DFT results

compound & space group & system & functional & volume [Å³ per atom] & experiment \\
\hline
Ga3Al3P4As2 & Pmm2 & +1% [010] uniaxial strain & PBE & 21.9 & - \\
YInGa4N6 & Cm & +3.6% biaxial strain in the (010) plane & GFN1-xTB (tight binding) & 13.2 & - \\
GaInN2 & R-3m & - & PET-OMAD-S+D3(BJ) (machine-learned potential) & 10.8 & - \\
CdI2-type platinum diselenide & - & - & LDA & 19.8 & volume = 20.18 Å³/atom (diffraction) \\
Sn4ZrGe3 & P3m1 & - & GFN1-xTB (tight binding) & 29.2 & - \\
Ti4Ni4GeSi3 & Pm & - & MACE-MPA-0 (machine-learned potential) & 13.5 & - \\
Bi3TiAl2O9 & P4/mmm & - & vdW-DF-C09 & 11.3 & - \\
WS2 & P63/mmc & +1.2% biaxial strain in the (0001) plane & optB86b-vdW & 18.3 & unstrained WS2 (P63/mmc): volume = 17.68 Å³/atom (diffraction) \\
InGaAl3N5 & R3m & biaxially strained by -2% in the (0001) plane & MACE-MPA-0 (machine-learned potential) & 11.4 & - \\
Sr2ZrPbO6 & Amm2 & - & PBEsol & 14.7 & - \\
Mo2Re2ZnAl & Cm & +3.6% biaxial strain in the (100) plane & PET-OMAD-S (machine-learned potential) & 14.8 & - \\
CsCl-type MnPd & - & +2% [001] uniaxial strain & r²SCAN & 14.9 & unstrained MnPd (Pm-3m): volume = 15.63 Å³/atom (diffraction) \\
PbZr3O4H6 & Fm-3m & P = 12 GPa & PET-OMat-S+D3(BJ) (machine-learned potential) & 9.9 & - \\
Hf2Zr2TiN5 & Immm & -3% biaxial strain in the (010) plane & PET-OMat-S (machine-learned potential) & 11.0 & - \\
rock-salt zirconium nitride & Fm-3m & - & PBE+D2 & 12.1 & volume = 11.99 Å³/atom (diffraction) \\
Sn3GeO8 & Cm & - & PBE & 13.6 & - \\